Formula & Symmetry & Case & Theory & Remark & Result & measured \\
\hline
(100) Na3TaS4 surface & I-42m, tetragonal & d_slab = 12.3 Å & HSE06 & - & theoretical smallest direct gap 2.969 eV & - \\
VHfTaO6 & P42nm & - & HSE06 & - & theoretical band gap 2.9 eV & - \\
Ge7Si5C2 & R3m & P substituting for Ge (site 7 of 7), 4.76% P & r²SCAN & - & density of states within about 0.4 eV of the Fermi level 0.107 states/eV per atom & - \\
rocksalt YN & Fm-3m, cubic & F substituting for N, on 1 of 16 sublattice sites & LDA & - & theoretical gap between filled and empty levels 0.000 eV & - \\
Cs5HF4 & I4/m & (110) surface, 6.7 Å film & GGA-PBEsol & - & ionization energy 3.2 eV & - \\
(001) V2Ru2Ga surface & Cmcm, orthorhombic & d_slab = 8.3 Å & HISS & - & work function 4.8 eV & - \\
TiMoVO6 & P42nm & (100) surface, 7.0 Å film & r²SCAN & - & largest spin moment on one atom 1.552 μB & - \\
Ca2RhPt3 & R-3m, rhombohedral & neutral interstitial C atom, calculated in a cell of 24 atoms & HSE12s & - & density of states within about 0.4 eV of the Fermi level 0.441 states/eV per atom & - \\
Na2SrO2 & P-3m1 & La substituting for Sr, 1 in 6 & HSE06 & doubtful & net spin moment of the cell 0.500 μB; largest spin moment on one atom 0.013 μB & - \\
Hf2ZrS4Te2 & P3m1, trigonal & - & r2SCAN+D3(BJ) & - & density of states within about 0.4 eV of the Fermi level 0.202 states/eV per atom & - \\
(001) YVO3 surface & Pnma, orthorhombic & d_slab = 5.2 Å & r²SCAN & - & theoretical band gap 0.4 eV & bulk YVO3 (orthorhombic perovskite, G-type spin and C-type orbital order, Pnma): band gap 1.5 eV (single crystal, 10 K, reflectivity with Kramers-Kronig analysis) \\
ordered MoSe1.5Te0.5 & P2/m, monoclinic & sheet, 1 layer thick & rev-vdW-DF2 & doubtful & ionization energy 5.6 eV & - \\